DFT results

At the DFT-PBEsol level, sodium chloride shows an isotropic shear modulus of 15.3 GPa, an isotropic Young's modulus of 38.4 GPa, an isotropic Poisson's ratio of 0.253, an elastic constant C11 of 54.9 GPa, an elastic constant C12 of 11.4 GPa and an elastic constant C13 of 11.4 GPa. In the lab, it shows a shear modulus of 14.7 GPa (halite, 298 K), a Young's modulus of 40 GPa (polycrystal, hot forged), a Poisson's ratio of 0.252 (halite), a C11 of 49 GPa (NaCl structure, 298 K, adiabatic) and a C12 of 12.4 GPa (single crystal, 298 K, adiabatic). According to G₀W₀@HSE06, thallium tin sulfide (Tl2SnS3) (No. 12) (lattice parameters and atomic positions from r2SCAN+rVV10) has a calculated least direct gap of 2.02 eV. When it is measured, the band gap is 1.44 eV (monoclinic). At the B3LYP level, β-triniobium octabromide (remark: it relaxed far from the starting structure) shows a calculated band gap of 1.56 eV. In experiments on it, the optical gap is 0.37 eV (layer-dimerized low-temperature phase, single crystal, FTIR transmission spectroscopy). According to vdW-DF2, L10 NbIr has a bulk modulus of 216 GPa. In experiments on NbIr (P4/mmm), the bulk modulus is 301 GPa (CuAu type). At the DFT-HSE06 level, CsCl-type thallium chloride shows a calculated least direct gap of 2.96 eV. When it is measured, the smallest direct gap is 3.42 eV. At the DFT (LDA) level, KFeO2 (Pbca) shows a calculated least direct gap of 1.28 eV. At the DFT-HSE06 level, spinel-type potassium tetracyanocadmate shows a bulk modulus of 16 GPa. According to BLYP, chalcopyrite AgGaS2 (I-42d) (remark: of the electrons alone, at long wavelengths) has a refractive index of 2.73 and a birefringence of 0.0166. As measured, AgGaS2 (I-42d) has a refractive index of 2.4 (chalcopyrite, mid-infrared) and a size of the birefringence of 0.054 (at 10600 nm). According to revPBE+D3, Cs2AgF4 (Cmce) has a lattice constant a of 14.528 Å, a lattice constant b of 6.634 Å and a lattice constant c of 6.634 Å. At the vdW-DF3-opt2 level, GdMnO3 (Pnma) shows a spin moment of Gd of 6.76 μB and a spin moment of Mn of 3.22 μB. According to DFT (LDA), Ba(N3)2 (P21/m) has a lattice constant a of 5.348 Å, a lattice constant b of 4.243 Å, a lattice constant c of 9.349 Å and a cell angle β of 99.42 degrees. Experiment gives Ba(N3)2 (P21/m) a = 5.448, b = 4.399, c = 9.613 Å (single crystal, single-crystal X-ray diffraction, on the paper's own axes). At the SCAN level, thorium oxyselenide (No. 129) shows an energy of formation of -3.18 eV/atom.